GGA-PBE gives ordered Ge1.5Si1.5N4 (Pm) a hole mass (harmonic mean over directions) of 1.270 m_e.

GGA-PBE gives TiSi2C3 (I-4m2) (+1% biaxial strain in the (001) plane) an energy relative to the unstrained cell of 2.326 meV/atom and a mean in-plane stress, positive in tension of 3.224 GPa.

GGA-PBE predicts that C3Ge3Si8Sn2 (P3m1) (-1% uniaxial strain along [0001]) has a volume of 18.7 Å³/atom.

GGA-PBE gives Ga6WZr (C2/m) (+2% biaxial strain in the (010) plane, other dimensions held) a density of states within about 0.2 eV of the Fermi level of 0.352 states/eV per atom, an energy relative to the unstrained cell of 10.29 meV/atom and a mean in-plane stress, positive in tension of 4.845 GPa.

PBE+D3(BJ) gives trigonal Se (+1.6% uniaxial strain along [11-20]) a volume of 24.4 Å³/atom. As measured, unstrained Se (P3221) has a volume of 27.10 Å³/atom (diffraction).

LAK predicts that BiO3Sc (R3c) (remark: doubtful: it includes the strain energy of another functional's geometry) has an energy of formation of -2.62 eV/atom.

GGA-PBE predicts that F6Na2Ni (Fm-3m) (remark: doubtful) has a hole mass (harmonic mean over directions) of 5.119 m_e.

GGA-PBE predicts that ordered Sn0.1Ge0.1Si0.8 (R3m) (+1.5% biaxial strain in the (0001) plane) has an energy relative to the unstrained cell of 5.371 meV/atom and a mean in-plane stress, positive in tension of 2.593 GPa.

r2SCAN meta-GGA gives CoCu2Ni (Pmm2) (+0.5% uniaxial strain along [001]) a density of states within about 0.2 eV of the Fermi level of 0.667 states/eV per atom, a mean Fermi velocity of 3.708 10⁵ m/s, a spin polarisation near the Fermi level of -48.64 % and a largest spin moment on one atom of 1.973 μB.

HSE06 hybrid DFT gives cubic perovskite BaO3Ti a calculated band gap of 3.04 eV. When BaO3Ti (Pm-3m) is measured, the band gap is 3.41 eV (thermal gap from high-temperature equilibrium conductivity (above 600 C), conductivity minimum vs PO2).

PBEsol+U predicts that O4SiTi (Cmmm) has a bulk modulus of 257 GPa.

PET-MAD-S 1.6 (machine-learned potential) gives WC-type VN (P-6m2) (remark: without LO-TO splitting) a top optical phonon of 614 cm-1.

HSE06 hybrid DFT gives BaAuInAs2 (P3m1) (-1.5% uniaxial strain along [0001]) a calculated band gap of 0.00 eV.

SevenNet-0 (machine-learned potential) gives ordered GeS0.5Se1.5 (C2) (+2% biaxial strain in the (100) plane) a volume of 28.9 Å³/atom.

GGA-PBE gives anatase O2Ti (at 8 GPa) a volume of 11.2 Å³/atom. When O2Ti (I41/amd) at ambient pressure is measured, the volume is 11.35 Å³/atom (298 K, diffraction).

GGA-PBE predicts that Cu2InO4Sc (P-3m1) (-2% uniaxial strain along [1-100]) has a mean electron mass of 0.48 m_e.